Computed values

cubic cadmium(II) fluoride by HSE06 -> T_Debye 314 K; vs measured: Debye temperature 328 K
sphene (calcium titanosilicate) [C2/c, No. 15] by optB86b-vdW, Reuss's bound, as under hydrostatic pressure -> compression modulus 125 GPa; vs measured: bulk modulus 131.4 GPa (titanite A2/a, isothermal, high-pressure A2/a phase, fit to data above 3.6 GPa, K' fixed at 4, high-pressure X-ray diffraction)
orthorhombic Mo2BC (molybdenum boron carbide) [Cmcm, No. 63] by HSE06 -> atomic volume 10 Å³/atom
rock-salt titanium monocarbide [Fm-3m, No. 225] by HSE06 -> aggregate shear modulus 207 GPa, polycrystalline Young's modulus E 496 GPa, effective isotropic Poisson ratio 0.202, elastic stiffness c11 556 GPa, elastic stiffness c12 138 GPa, elastic stiffness c13 138 GPa; vs measured: shear modulus 182 GPa (isotropic average of measured elastic constants), Young's modulus 450 GPa (fibre), Poisson's ratio 0.19, C11 513 GPa (halite, single crystal), C12 113 GPa (NaCl structure)
orthorhombic K2CuNbS4 [Fddd, No. 70] by revPBE -> atomic volume 30 Å³/atom; vs measured: volume 26.50 Å³/atom (diffraction)
Co2B [I4/mcm] by PET-OMat (a learned potential that was trained on PBE), at its own relaxed structure and not DFT's -> atomic volume 9 Å³/atom; vs measured: volume 8.85 Å³/atom (diffraction)
monoclinic CrF2 (chromium difluoride) [P21/c, No. 14] by HSE06+D3 (remark: D3 may have made this false) -> calculated min. direct gap 3.93 eV
tetragonal zinc difluoride by revPBE+D3 -> calculated E_gap 3.6 eV; vs measured: band gap 7.0 eV